formula  symmetry  method  remark  highest-frequency Γ mode without LO–TO splitting [1/cm]  measured
Nb6 Pd1 W1  I4/mmm  HSE06  without LO-TO splitting  248  -
Co5 Ir2 Ni3  P3m1  PET-OMat-S (machine-learned potential)  without LO-TO splitting  285  -
As1 B2 P3 Sb2  P3m1  PET-MAD-S 1.6 (machine-learned potential)  without LO-TO splitting  825  -
Nb1 V5  Cmmm  r²SCAN  without LO-TO splitting  270  -
Be2Cd3Se4Te  Imm2  MACE-MPA-0 (machine-learned potential)  without LO-TO splitting  484  -
Mo4AgGeC2  P-6m2  PBEsol  without LO-TO splitting  633  -
Al1 Ga1 In1 S3  Cm  PET-OMat-S+D3(BJ) (machine-learned potential)  without LO-TO splitting  455  -
C2Cl4N3As  Cmcm  rVV10  without LO-TO splitting  1447  -
As2 Ga3 P1  I-4m2  SevenNet-0+D3(BJ) (machine-learned potential)  without LO-TO splitting  335  -
Ag3In2  P-3m1  PBEsol  without LO-TO splitting  170  -
Nb9S8  P1  PET-OMat-S (machine-learned potential)  without LO-TO splitting  353  -
C1 O1 Se1  R3m  r2SCAN+D3(BJ)  without LO-TO splitting  2014  -
Mg2 Pb2 S1 Se3  P4mm  BEEF-vdW  without LO-TO splitting  271  -
In5 Ni1  Pmma  MACE-MPA-0 (machine-learned potential)  without LO-TO splitting  191  -
SrZnBiSb  I4/mmm  PBEsol  without LO-TO splitting  174  -
TiTa2W8  C2/m  EAM (force field)  without LO-TO splitting  282  -
Al1 Ge1 H1 Sr1  P3m1  rev-vdW-DF2  without LO-TO splitting  1208  highest zone-centre phonon 1220 cm⁻¹ (powder, FT-IR absorption in a KBr pellet)
Mg1 Te2 Ti1  P6<sub>3</sub>/mmc  PBEsol  without LO-TO splitting  269  -
C1 Cu6 Hf2  Fm-3m  PBEsol  without LO-TO splitting  434  -
CaAgSb  P-6m2  PBEsol  without LO-TO splitting  201  -
Au1 Ga4 In1 Se8  P-42m  PBEsol  without LO-TO splitting  280  -
Cr1 Pt6 V1  P-6m2  PBEsol  without LO-TO splitting  211  -
In1 Mg1 Pt1 Ru1  P4/mmm  SevenNet-0 (machine-learned potential)  doubtful: it relaxed to a cell whose proportions differ from the given one's by over 8%; without LO-TO splitting  274  -
Mo1 Nb11  Immm  PET-MAD-S 1.6 (machine-learned potential)  without LO-TO splitting  196  -